Simulation summary

At the r2SCAN level, β-Y2Si2O7 (C2/m) shows a lattice parameter a of 6.882 Å, a b-axis lattice constant of 8.994 Å, a unit-cell parameter c of 4.736 Å, a density ρ of 4.004 g/cm3, an average nearest-neighbour interatomic distance of 1.741 Å and an angle between the a and c axes of the conventional cell of 101.8 deg. As measured, it has a = 6.875, b = 8.97, c = 4.721 Å (powder diffraction, on the paper's own axes) and a density of 4.05 g/cm³ (keiviite, monoclinic, thortveitite group).

At the GAM level, the (001) surface of Ta3Zn2N (P4132) (6.9 Å film) shows a work function of 3.92 eV.

According to PBEsol+SOC, the Gd$_{Zr}$ defect in zirconium germanate (ZrGeO$_4$) (I4$_1$/a, no. 88) (substitution level 1/4) has a M$_{tot}$ per cell of 5.957 Bohr magnetons, a largest atomic spin magnetic moment of 6.695 Bohr magnetons and a largest orbital moment magnitude on any atom of 0.023 Bohr magnetons.

According to PET-MAD-S 1.6 (machine-learned potential), Mo$_4$V$_6$TiHf$_3$ (Cm, no. 8) has a transverse acoustic velocity v$_T$ in polycrystalline form of 1.834 km/s and a θ$_D$ from the mean sound velocity of 245.5 K.

At the r2SCAN level, scheelite samarium vanadate shows a net spin moment of 0.83 Bohr magnetons per atom.

At the r2SCAN level, the Tl$_{Al}$ defect (next to 2 Al and 10 Pt) in Al$_3$Pt$_5$ (Pbam, no. 55) (substitution level 1/12) shows a lattice parameter a of 5.449 Å, a b-axis lattice constant of 10.90 Å, a unit-cell parameter c of 3.996 Å, an average of the 12 shortest interatomic distances from the doping site of 2.876 Å and a change in average atomic volume of 2.077 %.

At the HSE06+D3 level, a freestanding sheet of Cu$_2$TeBr$_6$ (R$\bar{3}$, no. 148) (1 layer thick) shows an average electron effective mass of 0.51 m_0.

According to r2SCAN, the neutral Au$_{Se}$ defect (next to 2 Cr and 1 Se) in AuCrSe$_4$ (P2/m, no. 10) (simulation box of 24 atoms) has a mean radial displacement of the defect's first coordination shell (positive outward) of -0.014 Å and a displacement d$_{max}$ of the most displaced host atom of 0.207 Å.

According to PBEsol, MoZnN$_2$ (P6$_3$/mmc, no. 194) has an atomic volume of 9.6 Å3/atom.

According to r2SCAN, Mo$_4$ZnMg$_3$O$_{16}$ (C2, no. 5) (remark: doubtful) has a directional harmonic mean hole mass ⟨1/m$_h$*⟩⁻¹ of 2.429 m_0.

At the PET-OMAD-S (machine-learned potential) level, ZnTiHfN (Cmcm, no. 63) shows an atomic volume of 13.4 Å3/atom.

According to HSE06, the neutral In$_{Al}$ defect (site 5 of 5) in Al$_5$In$_3$N$_7$P (P3m1, no. 156) (simulation box of 48 atoms) has a N(E) within ~0.4 eV of E$_F$ of 0.085 states/eV per atom.